Simulation summary

r2SCAN+rVV10 run on NaPAsI (No. 25), at the lattice parameters of AgPAsI finished: near-Fermi-level density of states (DOS, window half-width ≈ 0.2 eV) = 0.270 states/eV per atom, average band velocity magnitude at EF = 7.717 10⁵ m/s
PBEsol run on Au2Ga2S3Se (No. 6) finished: near-Fermi-level density of states (DOS, window half-width ≈ 0.2 eV) = 0.264 states/eV per atom
r²SCAN run on TiMoIr3Co3 (No. 6) finished: near-Fermi-level density of states (DOS, window half-width ≈ 0.2 eV) = 0.637 states/eV per atom
PBEsol run on 2H-barium cobaltate, -1% (0001) biaxial strain finished: near-Fermi-level density of states (DOS, window half-width ≈ 0.2 eV) = 0.473 states/eV per atom, spin polarization near the Fermi level = -93.75 %, largest on-site spin moment = 0.788 Bohr magnetons, E_strained − E_unstrained = 2.132 meV/atom, avg. in-plane stress (+ = tension) = -2.392 GPa; vs experiment: unstrained BaCoO3 (hexagonal, chains of face-sharing CoO6 octahedra, P63/mmc): ordered moment 0.53 μB (for Co, neutron powder diffraction)
PBE run on PtIr2Al6 (Pmmm) finished: near-Fermi-level density of states (DOS, window half-width ≈ 0.2 eV) = 0.396 states/eV per atom
LAK run on GeSiCSn (Pmm2), at 4.5 GPa finished: near-Fermi-level density of states (DOS, window half-width ≈ 0.2 eV) = 0.220 states/eV per atom, average band velocity magnitude at EF = 9.171 10⁵ m/s
PBEsol run on delta-niobium(III) nitride, pressure: 4.5 GPa finished: near-Fermi-level density of states (DOS, window half-width ≈ 0.2 eV) = 0.464 states/eV per atom
PBEsol run on Ag3CuIn2Sn2 (Pm), +2.4% biaxial strain in the (100) plane finished: near-Fermi-level density of states (DOS, window half-width ≈ 0.2 eV) = 0.384 states/eV per atom
PBE run on Re2Al (No. 139) finished: near-Fermi-level density of states (DOS, window half-width ≈ 0.2 eV) = 0.450 states/eV per atom, average band velocity magnitude at EF = 4.885 10⁵ m/s
PBEsol run on Ba2FeSnO6 (No. 123), -1.5% uniaxial strain parallel to [001] (remark: doubtful) finished: near-Fermi-level density of states (DOS, window half-width ≈ 0.2 eV) = 0.100 states/eV per atom, spin polarization near the Fermi level = 3.68 %
PBE run on NiCu (P4/nmm) finished: near-Fermi-level density of states (DOS, window half-width ≈ 0.2 eV) = 1.085 states/eV per atom, average band velocity magnitude at EF = 2.594 10⁵ m/s, spin polarization near the Fermi level = -59.85 %, largest on-site spin moment = 0.427 Bohr magnetons, direction-averaged Drude plasma frequency = 5.467 eV, in-plane Drude plasma frequency = 5.608 eV
PBEsol run on MoTiTe4 (No. 123), -0.75% (001) biaxial strain finished: near-Fermi-level density of states (DOS, window half-width ≈ 0.2 eV) = 1.158 states/eV per atom, spin polarization near the Fermi level = 0.47 %, largest on-site spin moment = 1.187 Bohr magnetons, E_strained − E_unstrained = 0.683 meV/atom, avg. in-plane stress (+ = tension) = -0.562 GPa
PBE run on Ga3As2Sb (P3m1), on the lattice of In3As2Sb (remark: doubtful) finished: near-Fermi-level density of states (DOS, window half-width ≈ 0.2 eV) = 0.089 states/eV per atom
LDA run on CsRbCuInCl6 (No. 216) (remark: doubtful) finished: near-Fermi-level density of states (DOS, window half-width ≈ 0.2 eV) = 0.062 states/eV per atom
PBEsol run on CoPt2NiSi4 (Pm) finished: near-Fermi-level density of states (DOS, window half-width ≈ 0.2 eV) = 0.259 states/eV per atom
r²SCAN run on SnGe9 (No. 44) finished: near-Fermi-level density of states (DOS, window half-width ≈ 0.2 eV) = 0.016 states/eV per atom
PBE+D3(BJ) run on SnSSe (No. 187) finished: near-Fermi-level density of states (DOS, window half-width ≈ 0.2 eV) = 0.413 states/eV per atom
optB86b-vdW run on Au2AgGe (Amm2) finished: near-Fermi-level density of states (DOS, window half-width ≈ 0.2 eV) = 0.355 states/eV per atom
LDA run on YNbCoAu (Amm2), +1.5% uniaxial strain along [001] finished: near-Fermi-level density of states (DOS, window half-width ≈ 0.2 eV) = 0.537 states/eV per atom, average band velocity magnitude at EF = 3.432 10⁵ m/s
rev-vdW-DF2 run on ZnCd2SnO5 (No. 156), at the lattice parameters of ZnGe2SnO5 finished: near-Fermi-level density of states (DOS, window half-width ≈ 0.2 eV) = 0.396 states/eV per atom
SCAN run on HfNbC2 (No. 187) finished: near-Fermi-level density of states (DOS, window half-width ≈ 0.2 eV) = 0.613 states/eV per atom, average band velocity magnitude at EF = 3.201 10⁵ m/s
PBE run on TiMo (No. 166) finished: near-Fermi-level density of states (DOS, window half-width ≈ 0.2 eV) = 1.266 states/eV per atom, average band velocity magnitude at EF = 4.100 10⁵ m/s
revPBE run on CrTiCN (R3m), +2% biaxial strain in the (0001) plane (remark: not the ground state) finished: near-Fermi-level density of states (DOS, window half-width ≈ 0.2 eV) = 0.574 states/eV per atom, average band velocity magnitude at EF = 3.014 10⁵ m/s, spin polarization near the Fermi level = 43.27 %, largest on-site spin moment = 1.958 Bohr magnetons
PBEsol run on In3NAs2 (P3m1), on the lattice of In3NP2 finished: near-Fermi-level density of states (DOS, window half-width ≈ 0.2 eV) = 0.119 states/eV per atom
PBE run on ScZr2C3 (No. 139), +4.5% (110) biaxial strain finished: near-Fermi-level density of states (DOS, window half-width ≈ 0.2 eV) = 0.336 states/eV per atom
PBE run on TaNbN2 (No. 44), -1% (100) biaxial strain finished: near-Fermi-level density of states (DOS, window half-width ≈ 0.2 eV) = 0.073 states/eV per atom
PBEsol run on VNbCN (No. 156) finished: near-Fermi-level density of states (DOS, window half-width ≈ 0.2 eV) = 0.505 states/eV per atom, average band velocity magnitude at EF = 3.611 10⁵ m/s
optB88-vdW run on NbAg (No. 123), -3% (001) biaxial strain finished: near-Fermi-level density of states (DOS, window half-width ≈ 0.2 eV) = 0.781 states/eV per atom, average band velocity magnitude at EF = 6.021 10⁵ m/s
PBE run on HgLaTe2 (R-3m) finished: near-Fermi-level density of states (DOS, window half-width ≈ 0.2 eV) = 0.666 states/eV per atom, average band velocity magnitude at EF = 3.300 10⁵ m/s
r²SCAN run on TiZr2S6 (Immm) finished: near-Fermi-level density of states (DOS, window half-width ≈ 0.2 eV) = 0.323 states/eV per atom, spin polarization near the Fermi level = 58.89 %, largest on-site spin moment = 0.154 Bohr magnetons
PBEsol run on CaZrMn4Si4 (No. 12) finished: near-Fermi-level density of states (DOS, window half-width ≈ 0.2 eV) = 0.548 states/eV per atom, spin polarization near the Fermi level = 8.61 %, largest on-site spin moment = 1.890 Bohr magnetons
PBE+rVV10L run on tantalum(III) nitride (TaN) (No. 194) finished: near-Fermi-level density of states (DOS, window half-width ≈ 0.2 eV) = 0.257 states/eV per atom